Simulation summary

We ran r2SCAN+rVV10 on BiCl2F (Immm) and found that its calculated band gap is 3.1 eV.
We ran hybrid DFT (HSE06) on Y2CrVO8 (F222) and found that its sizes of the largest moments within atomic spheres (Cr) is 0.78 μB.
When InZn$_{3}$Pd$_{6}$ (P2$_{1}$/m) is calculated with DFT (r2SCAN), the field gradient Vzz (In) is -3.56 ×10²¹ V/m², the field gradient's asymmetry (In) is 0.46, the quadrupole coupling size (In) is 66.4 MHz and the highest NQR line (In) is 10.9 MHz.
When Th2Cu4GaSi3 (P-4m2) is calculated with DFT (r2SCAN), the colour CIELAB (L*) is 78, the colour CIELAB (a*) is -2, the colour CIELAB (b*) is 2 and the colour CIELAB (C*) is 3.
When LaCaTeSe (R3m) is calculated with r2SCAN+rVV10, the mean Bader basin volume (Ca) is 14.3 Å³, the mean Bader basin volume (La) is 24.2 Å³, the mean Bader basin volume (Te) is 43.8 Å³ and the mean Bader basin volume (Se) is 36.4 Å³.
We ran r2SCAN+U on Ti$_{4}$Ca$_{4}$O$_{11}$ (P1) and found that its bulk modulus is 156 GPa.
We ran r2SCAN+rVV10 shifted to the HSE06 gap on NpIn$_{2}$HgBr$_{6}$ (R3) and found that its refractive index at long wavelengths is 2.14, its electronic permittivity is 4.60, its refractive index at 589 nm is 2.06, its birefringence at long wavelengths is 0.142, its birefringence at 589 nm is 0.053 and its onset of direct absorption at 1 per μm is 1.56 eV.
We ran DFT (r2SCAN) on V5RhGe2 (P-4m2) and found that its energy of formation is -0.5 eV/atom.
When PuRb$_{3}$Br$_{7}$ (Cm) is calculated with r2SCAN+U, the nearest neighbours (Pu–Br) is 2.75 Å and the nearest neighbours (Rb–Br) is 3.35 Å.
We ran DFT (r2SCAN) on Ni$_{3}$AsS (Pmc2$_{1}$) and found that its quadrupole coupling size (S) is 3.09 MHz and its highest NQR line (S) is 1.55 MHz.
When Au$_{2}$Cs$_{3}$Br (P4/mmm) is calculated with DFT (r2SCAN), the electrons per atom (filled shells, Cs 5p) is 6.0, the band centre from the valence band top (filled shells, Cs 5p) is -8.39 eV, the electrons per atom (filled shells, Au 5d) is 10, the band centre from the valence band top (filled shells, Au 5d) is -1.90 eV, the electrons per atom (filled shells, Br 4p) is 5.8 and the band centre from the valence band top (filled shells, Br 4p) is -2.25 eV.
When Rb$_{4}$P$_{2}$Se$_{9}$ (C2/c) is calculated with r2SCAN+rVV10, the elastic constant (C46) is -1.2 GPa.
We ran DFT (r2SCAN) on Al$_{2}$EuSi$_{2}$O$_{8}$ (P$\bar{3}$) and found that its energy above hull is 0.0 meV/atom, its cohesive energy is 6.42 eV/atom and its density is 3.64 g/cm³.
When B2 IrY (Pm$\bar{3}$m) is calculated with DFT (r2SCAN), the nearest neighbours (Y–Ir) is 2.96 Å.
Experiment gives Mn5Si2 (P41212) a volume of 12.35 Å³/atom (diffraction). When Mn5Si2 (P41212) is calculated with DFT (r2SCAN), the volume is 13 Å³/atom.
We ran DFT (r2SCAN) on GaPt$_{9}$Mg$_{2}$ (P4/mmm) and found that its wavelength (dip in reflectance) is 640 nm and its reflectance (dip in reflectance) is 57 %.
When GaIrMn (Pnma) is calculated with DFT (r2SCAN), the sizes of spin moments (with spin-orbit coupling, Mn) is 3.72 μB.
We ran r2SCAN+rVV10 on Ag2BiGeTe4 (I-42m) and found that its mean Bader basin volume (Ag) is 25.3 Å³, its mean Bader basin volume (Bi) is 35.5 Å³, its mean Bader basin volume (Ge) is 21.6 Å³ and its mean Bader basin volume (Te) is 39.7 Å³.
When CuRu$_{2}$Hf$_{3}$ (P4/mmm) is calculated with DFT (r2SCAN), the field gradient Vzz (Cu) is 0.86 ×10²¹ V/m², the field gradient's asymmetry (Cu) is 0.00, the quadrupole coupling size (Cu) is 4.57 MHz and the highest NQR line (Cu) is 2.29 MHz.
When GdFeON (Pca21) is calculated with r2SCAN shifted to the HSE06 gap, the refractive index at long wavelengths is 2.56, the electronic permittivity is 6.58, the refractive index at 589 nm is 2.82, the birefringence at long wavelengths is 0.304, the birefringence at 589 nm is 0.503 and the Abbe number is 5.8.
When K3Ag2CeCl9 (P-3m1, #164) is calculated with r2SCAN+rVV10, the calculated least direct gap is 0.25 eV.
We ran DFT (r2SCAN) on Rh$_{4}$Ni$_{2}$Hf$_{2}$B (I4/mmm) and found that its states at the Fermi level per eV per atom of its element (Hf 5d) is 0.079, its states at the Fermi level per eV per atom of its element (Ni 3d) is 0.96, its states at the Fermi level per eV per atom of its element (Rh 4d) is 0.61 and its states at the Fermi level per eV per atom of its element (B 2p) is 0.074.
When CuPt$_{4}$NiFe$_{2}$ (P4mm) is calculated with DFT (r2SCAN), the volume is 14 Å³/atom.
We ran DFT (r2SCAN) on YMn4B4 (P2/c) and found that its volume is 11 Å³/atom.